DFT (r2SCAN) predicts that the (101) surface of MnGe16MoSi6O48 [P1] (remark: may be polar) has a surface energy of 1.15 J/m^2. r2SCAN+rVV10 predicts that MgHg₂Cd₈TcS₁₂ [P1] has an incompressibility of 62 GPa. DD-r2SCANH with spin-orbit coupling gives InSiSe₃ [P-31m] a calculated Eg of 1.89 eV. DFT (r2SCAN) predicts that a (100) slab of Pd₂ZnSi [P2₁] has a work function φ of 4.63 eV. DFT (r2SCAN) gives CsUV3O11 [P-1] a volume per atom of 14.9 Å³/atom. As measured, CsUV3O11 (P21/c) has a volume of 14.70 Å³/atom (diffraction). DFT-PBEsol gives the (0001) surface of NaY3CuAu3Si4 [P63/mmc] a surface energy of 1.39 J/m^2. r2SCAN+rVV10 gives Li₂Sb(AsF₆)F₆ [R-3] a D_calc of 3.95 g cm⁻³, a signed distance to the hull of all other phases (positive above) of 1 meV per atom and a cohesive energy per atom of 3.94 eV atom⁻¹. r2SCAN+rVV10 gives a (100) slab of ZnIn₈Al₆SiP₁₆ [P-4] (remark: may be polar) a surface energy of 1.01 J/m^2. DFT (r2SCAN) gives Ba₂RuTaO₆ [Fm-3m] a formation energy per atom of -2.75 eV atom⁻¹. DD-r2SCANH with spin-orbit coupling predicts that Ba₂SrAs₂ [P2₁/c] has a smallest vertical gap relative to the band gap Eg, both from DD-r2SCANH of 0.00 eV. r2SCAN+U gives La2CoSnO6 [P21/c] a maximum local magnetic moment of 2.62 Bohr magnetons, a magnetization of 0.00 T and an energy of the lowest non-ferromagnetic order relative to the ferromagnetic state of -5 meV per magnetic atom. r2SCAN+rVV10 gives NbS [I4₁md] a formation energy per atom of -1.13 eV atom⁻¹. r2SCAN+U+rVV10 gives Ni(HNO₃)(NO₃)₂ [Cc] (remark: the magnetic order is undecided) a maximum local magnetic moment of 1.72 Bohr magnetons, a magnetization of 0.14 T and an energy of the lowest non-ferromagnetic order relative to the ferromagnetic state of 0.0 meV per magnetic atom. DFT (r2SCAN) predicts that NbMoNi₆ [P-6m2] has a formation energy per atom of -0.13 eV atom⁻¹. DFT (r2SCAN) gives Ta₂FeAl₃ [P6₃/mmc] a D_calc of 9.29 g cm⁻³, a signed distance to the hull of all other phases (positive above) of -40 meV per atom, a cohesive energy per atom of 5.60 eV atom⁻¹ and an electronic density of states at the Fermi level N(EF) of 0.36 per eV per atom. DFT (r2SCAN) predicts that Lu₂UO₆ [P-3m1] has a formation energy per atom of -3.66 eV atom⁻¹.